Ca4PSbO in I4mm by LDA => enthalpy of formation -1.91 eV per atom
MoTiSi2 in Pmn2_1, No. 31 by SevenNet-l3i5 (machine-learned potential) => enthalpy of formation -0.58 eV per atom
SnTiO4 in Pmmm by PBEsol => enthalpy of formation -2.39 eV per atom
MoSnSSe3 in Cm, No. 8 by PBE+D3(BJ) => enthalpy of formation -0.32 eV per atom
Si2GeN4 in Fd-3m by MACE-MPA-0 (machine-learned potential) => enthalpy of formation -0.73 eV per atom
RbBS3 in P21/c by MS2 (remark: doubtful: it includes the strain energy of another functional's geometry) => enthalpy of formation -0.85 eV per atom
TiZrO4 in C2/m, No. 12 by SevenNet-0 (machine-learned potential) => enthalpy of formation -3.19 eV per atom [expt.: TiZrO4 (alloy, Pbcn): formation enthalpy -2024 kJ/mol (298 K, oxide-melt solution calorimetry)]
Pt2GeSi in Pmma, No. 51 by PET-OMAD-S (machine-learned potential) => enthalpy of formation -0.52 eV per atom
Pt6Se5STe6 in P31m, No. 157 by rev-vdW-DF2 (remark: doubtful: it includes the strain energy of another functional's geometry) => enthalpy of formation -0.30 eV per atom
PdNiPt2Fe2 in P1, No. 1 by r2SCAN (remark: doubtful: it includes the strain energy of another functional's geometry) => enthalpy of formation -0.20 eV per atom
Ga2In3As5 in Imm2, No. 44 by r2SCAN => enthalpy of formation -0.40 eV per atom
Hg2STe in R3m, No. 160 by PBE (remark: doubtful: it includes the strain energy of another functional's geometry) => enthalpy of formation -0.09 eV per atom
ZnCdCl4 in C2/m, No. 12 by PBE+D3(BJ) => enthalpy of formation -1.19 eV per atom
scheelite-type ZrSiO4 by PBE (remark: doubtful: it includes the strain energy of another functional's geometry) => enthalpy of formation -3.06 eV per atom [expt.: ZrSiO4 (phase not stated): formation enthalpy -2033 kJ/mol (298 K)]
GeSiO4 in P2_1/c, No. 14 by r2SCAN (remark: doubtful: it includes the strain energy of another functional's geometry) => enthalpy of formation -2.36 eV per atom
Ti2N2O in Cmc2_1, No. 36 by PBEsol => enthalpy of formation -1.85 eV per atom
Ta2NbN3 in P-62m by SevenNet-0 (machine-learned potential) => enthalpy of formation -0.97 eV per atom
TiSi2TaC4 in P3m1 by PBEsol (remark: doubtful: it includes the strain energy of another functional's geometry) => enthalpy of formation -0.06 eV per atom
GaInAs2 in R3m, No. 160 by r2SCAN (remark: doubtful: it includes the strain energy of another functional's geometry) => enthalpy of formation -0.38 eV per atom
VNb3C2N2 in P3m1, No. 156 by PBEsol => enthalpy of formation -0.78 eV per atom
monoclinic Ga2O3 by PW91 (remark: doubtful: it includes the strain energy of another functional's geometry) => enthalpy of formation -1.82 eV per atom [expt.: formation enthalpy -1083.5 kJ/mol (298 K)]
Cd3Hg2S4Se in R3m by MACE-MPA-0+D3(BJ) (machine-learned potential) => enthalpy of formation -0.47 eV per atom
Al3GaSb4 in Amm2, No. 38 by PET-OMat-S (machine-learned potential) => enthalpy of formation -0.14 eV per atom
Sc3In2N5 in I4/mmm by PBEsol => enthalpy of formation -1.14 eV per atom